Calculated properties

Task: estimate the DFT-PBE result for Hf3ZrO8 in P-4m2 (-1% biaxial strain in the (100) plane).
Answer: ΔE vs. the undeformed cell 2.122 meV atom⁻¹ and mean in-plane stress σ_∥ (positive = tensile) -2.807 GPa

Q: What does DFT (LDA) give for 1T-SnSe2 in P-3m1 (-2% uniaxial strain along [1-100]) (remark: doubtful: the gap is so narrow that the bands may be crossed or inverted)?
A: The calculated VBM–CBM gap is 0.12 eV.
Experiment gives SnSe2 (P-3m1) a band gap of 1.0 eV (n-type).

Task: estimate the PET-OMat-S (machine-learned potential) result for ordered Mg0.5Cd0.5S0.25Se0.25Te0.5 in Pmm2.
Answer: cell volume per atom 30.6 Å³ per atom

Task: estimate the DFT-PBEsol result for willemite-II silicon nitride (+2% [111] uniaxial strain).
Answer: minimum optical phonon frequency ω_min at the Γ point (imaginary modes negative) 271.2 1/cm

Q: What does DFT-PBE give for Hg2Os2O7 pyrochlore?
A: The calculated VBM–CBM gap is 0.00 eV.

Q: What does DFT-PBEsol give for ordered Sn0.5Si0.5O2 in P2_1 (+2% equibiaxial strain in (001))?
A: The ΔE vs. the undeformed cell is 0.513 meV atom⁻¹ and the mean in-plane stress σ_∥ (positive = tensile) is 0.491 GPa.

Task: estimate the HSE06@PBE result for 1:2 ordered perovskite barium magnesium niobate (under an applied pressure of 10 GPa).
Answer: calculated VBM–CBM gap 4.75 eV

Q: What does DFT-PBE give for ordered Cd0.25Zn0.75Se in Pmm2?
A: The distance from Zn to its farthest first-shell neighbor is 2.506 Å.

Task: estimate the AM05 result for cotunnite-type stannous chloride.
Answer: cell volume per atom 26.1 Å³ per atom
As measured, it has a volume of 26.49 Å³/atom (diffraction).

Task: estimate the revPBE+D3(BJ) result for AlGa5N6 in Cm.
Answer: CBM effective mass 0.19 mₑ

Q: What does DFT-PBEsol give for cupric oxide in P6_3mc (under an applied pressure of 2.5 GPa) (remark: doubtful)?
A: The enthalpy relative to the P63/mmc phase is -128.3 meV atom⁻¹.

Task: estimate the DFT-PBE result for ZnTlY3P4 in P-43m.
Answer: reciprocal of the direction-averaged inverse hole effective mass 0.835 mₑ, Hill shear modulus 9.41 GPa, VRH-averaged elastic modulus E 26.17 GPa, C11 59.88 GPa and C12 29.78 GPa

Q: What does HSE03 give for SnSSe in P3m1?
A: The calculated minimum vertical band gap is 1.400 eV.

Task: estimate the DFT-PBEsol result for PbK4I6 in Pbam (+2% [001] uniaxial strain).
Answer: ΔE vs. the undeformed cell 0.955 meV atom⁻¹ and uniaxial tensile stress (negative in compression) 0.388 GPa

Task: estimate the rev-vdW-DF2 result for brucite-type H2NiO2 (P-3m1 before relaxation).
Answer: total magnetic moment per atom 0.40 μB per atom

Task: estimate the DFT-PBE result for ordered Mg0.25Hg0.5Zn0.25O in Pmmm (under an applied pressure of 16 GPa).
Answer: cell volume per atom 11.8 Å³ per atom

Q: What does MACE-MPA-0 (machine-learned potential) give for AlAuNd in P6_3/mmc?
A: The minimum optical phonon frequency ω_min at the Γ point (imaginary modes negative) is 53.26 1/cm.

Task: estimate the WC result for WKCsF6 in P4/nmm.
Answer: cell volume per atom 18.8 Å³ per atom

Q: What does PBE+D3(BJ) give for ordered In0.25Ga0.75Se in P3m1 (-1% equibiaxial strain in (0001))?
A: The minimum optical phonon frequency ω_min at the Γ point (imaginary modes negative) is 20.33 1/cm.

Q: What does PET-OMat-S (machine-learned potential) give for zinc-blende Sn0.5Ge0.5?
A: The Hill shear modulus is 27.00 GPa, the VRH-averaged elastic modulus E is 67.06 GPa, the C11 is 67.46 GPa, the C12 is 31.23 GPa, the C44 is 35.28 GPa and the Poisson's ratio ν_H in the Hill approximation is 0.242.

Q: What does PET-OMAD-S (machine-learned potential) give for GeBiSbS4 in I-4m2?
A: The cell volume per atom is 23.0 Å³ per atom.

Q: What does DFT-PBEsol give for CoWHf in Fmmm (-0.75% equibiaxial strain in (100))?
A: The cell volume per atom is 15.0 Å³ per atom.

Q: What does DFT-PBE give for W3NbC4 in P4/mmm?
A: The cell volume per atom is 10.6 Å³ per atom.

Task: estimate the DFT-PBE result for InGaO3 in Cm.
Answer: crystallographic density D_x 6.092 g/cm³, ⟨d_NN⟩ 1.963 Å, lattice parameter a 12.89 Å, unit cell dimension b 3.272 Å, unit cell dimension c 6.133 Å and β (conventional cell) 101.3 degrees